{"compound": "C1 N1", "space_group": "Pnnm, orthorhombic", "method": "GGA-PBEsol", "calculated band gap Eg [eV]": 3.76}
{"compound": "Li3 O4 V1", "space_group": "P2/c, monoclinic", "method": "HSE06", "ΔEf [eV per atom]": -2.38}
{"compound": "C4 Nb2 W1 Zr1", "space_group": "C2/m, monoclinic", "method": "SevenNet-l3i5 (machine-learned potential)", "minimum optical phonon frequency ω_min at the Γ point (imaginary modes negative) [1/cm]": 68.98}
{"compound": "Co1 Cu3 Ni1", "space_group": "Imm2, orthorhombic", "method": "r²SCAN", "calculated band gap Eg [eV]": 0.00}
{"compound": "Lu1 N2 Y1", "space_group": "P-3m1, trigonal", "system": "ε_biax = -1.2% in the (0001) plane", "method": "HSE06", "calculated direct band gap [eV]": 1.508, "strain energy Es [meV atom⁻¹]": 5.306, "average of the two in-plane principal stresses (tension taken as positive) [GPa]": -5.177}
{"compound": "Cd6 Pb2 S1 Se7", "space_group": "Cm, monoclinic", "system": "at the lattice parameters of Pb2Sn6Se7S", "method": "r2SCANh", "calculated direct band gap [eV]": 1.464}
{"compound": "H6 Rb2 Si1", "space_group": "Fm-3m, cubic", "system": "-3% biaxial (111) strain at constant perpendicular cell length", "method": "r²SCAN", "electron effective mass m* [m_0]": 0.44}
{"compound": "Ta2Ru3IrCo2", "space_group": "Pmm2", "method": "GGA-PBEsol", "volume [A^3/atom]": 13.5}
{"compound": "Hf1 Ni1 Si4 Zr2", "space_group": "Pm, monoclinic", "system": "ε_biax = -0.75% in the (010) plane", "method": "r²SCAN", "calculated band gap Eg [eV]": 0.00}
{"compound": "Ga1 O3 V1", "space_group": "P6_3/mmc, hexagonal", "method": "r2SCAN+rVV10", "remark": "doubtful: it includes the strain energy of another functional's geometry", "ΔEf [eV per atom]": -2.37}
{"compound": "Co2 Cu2 Ti3", "space_group": "I4/mmm, tetragonal", "method": "AM05", "density of states within about 0.2 eV of the Fermi energy [states/eV per atom]": 0.868, "spin polarization P close to the Fermi level [%]": -30.27, "largest local magnetic moment (spin contribution) [μ_B]": 0.378}
{"compound": "C2 I4 O2 Pt2", "space_group": "C2/c, monoclinic", "system": "ε_biax = -0.8% in the (010) plane", "method": "HSE06+D3(BJ)", "calculated direct band gap [eV]": 2.649, "mh* (harmonic average over directions) [m_0]": 1.756}
{"compound": "Ba2 Lu1 O6 Ru1", "space_group": "Fm-3m, cubic", "method": "CHGNet 0.3.0+D3(BJ) (machine-learned potential)", "volume [A^3/atom]": 14.3, "experiment": "volume = 14.15 Å³/atom (diffraction)"}
{"compound": "Bi1 Ca1 P1 Sr2", "space_group": "P4/mmm, tetragonal", "system": "at a pressure of 6 GPa", "method": "PET-OMAD-S (machine-learned potential)", "volume [A^3/atom]": 30.5}
{"compound": "Ir1 Mo1 O9 Ti1", "space_group": "P4mm, tetragonal", "method": "GGA-PBEsol", "density of states within about 0.4 eV of the Fermi energy [states/eV per atom]": 0.439, "spin polarization P close to the Fermi level [%]": 15.42, "largest local magnetic moment (spin contribution) [μ_B]": 0.256}
{"compound": "Ag2 O4 Si1 Zn1", "space_group": "Pc, monoclinic", "system": "+1.6% biaxial (001) strain at constant perpendicular cell length", "method": "HSE06", "calculated direct band gap [eV]": 2.282}
{"compound": "C8H8N2Se2", "space_group": "C2/c, monoclinic", "system": "at a pressure of 3 GPa", "method": "HSE06+D3", "remark": "doubtful", "mh* (harmonic average over directions) [m_0]": 2.077}
{"compound": "Ge7Si2C3", "space_group": "P3m1", "method": "PET-OMAD-S (machine-learned potential)", "volume [A^3/atom]": 16.2}
{"compound": "Pd2 Pt2 Rh1", "space_group": "C2/m, monoclinic", "method": "LDA", "density of states within about 0.2 eV of the Fermi energy [states/eV per atom]": 1.911}
{"compound": "Mg1 O1 Sc3", "space_group": "Cmmm, orthorhombic", "method": "vdW-DF3-opt2", "remark": "doubtful: it includes the strain energy of another functional's geometry", "energy difference ΔE with respect to the Pm-3m phase [meV atom⁻¹]": 18.03}
{"compound": "alpha-WCl6", "system": "+6.75% shear, axes [1-100] and [11-20]", "method": "GLLB-SC", "remark": "doubtful", "electron effective mass m* [m_0]": 1.68}
{"compound": "Cr1 Ru1 Ta2", "space_group": "P4/mmm, tetragonal", "method": "vdW-DF", "ΔEf [eV per atom]": -0.30}
{"compound": "Cu2MnSnS4", "space_group": "Aem2", "system": "on the lattice of Cu2HgSnS4", "method": "HSE06", "net spin moment [μB/atom]": 0.62, "experiment": "unstrained Cu2MnSnS4 (I-42m): saturation moment per atom = 0.5875 μB (in a saturating field, 1.4 K, vibrating-sample magnetometry)"}
{"compound": "G-phase MnAl12", "method": "vdW-DF", "calculated band gap Eg [eV]": 0.00}